Calculated properties

compound  symmetry  theory  result  measured
orthorhombic As3 La1 Zn3  Pnma, orthorhombic  HSE  theoretical minimum vertical gap between the valence and conduction bands 0.58 eV; theoretical band-gap energy (incl. SOC) 0.36 eV  -
orthorhombic Ag1 Al1 O2  Pna2₁, orthorhombic  HSE  theoretical minimum vertical gap between the valence and conduction bands 2.64 eV; theoretical band-gap energy (incl. SOC) 2.35 eV  optical gap = 2.8 eV (give or take 0.1, at an unstated temperature, by diffuse reflectance, on a powder)
orthorhombic As2 Ge1  Pbam, orthorhombic  HSE  theoretical minimum vertical gap between the valence and conduction bands 1.36 eV  band gap = 1.06 eV (orthorhombic As2 Ge1 type)
triclinic Ag1 F12 Ta2  P-1, triclinic  HSE  theoretical minimum vertical gap between the valence and conduction bands 3.24 eV; theoretical band-gap energy (incl. SOC) 3.22 eV  -
orthorhombic O5 Y2 Zr1  Pnma, orthorhombic  HSE  theoretical minimum vertical gap between the valence and conduction bands 5.49 eV; theoretical band-gap energy (incl. SOC) 5.49 eV  -
monoclinic Ba2 O5 Se1  P2₁/c, monoclinic  r²SCAN  theoretical minimum vertical gap between the valence and conduction bands 2.33 eV  -
triclinic Fe3 Li4 Mn3 Nb2 O16  P1, triclinic  HSE  theoretical minimum vertical gap between the valence and conduction bands 2.62 eV  -
SrMg2O3  Immm  HSE  theoretical minimum vertical gap between the valence and conduction bands 4.99 eV; theoretical band-gap energy (incl. SOC) 4.99 eV; density 4.19 g/cm³; E_compound − E_competing phases 70 meV/atom  -
rhombohedral S4 Sb2 Sr3 Te2  R-3m, rhombohedral  HSE  theoretical minimum vertical gap between the valence and conduction bands 1.39 eV; theoretical band-gap energy (incl. SOC) 1.16 eV  -
NbS₃-I  P-1, triclinic  r²SCAN+D4  theoretical minimum vertical gap between the valence and conduction bands 0.79 eV  NbS3 (type II, P21/m): band gap = 0.38 eV (Peierls (CDW) gap 2Δ, below the Peierls transition, resistivity)
orthorhombic Ga2 Ru1  Fddd, orthorhombic  HSE  theoretical minimum vertical gap between the valence and conduction bands 1.50 eV; theoretical band-gap energy (incl. SOC) 0.58 eV  band gap = 0.36 eV (polycrystal, 95% dense, Arrhenius fit of resistivity above 500 K)
Na2ReO3  P63/mcm  HSE  theoretical minimum vertical gap between the valence and conduction bands 2.96 eV  -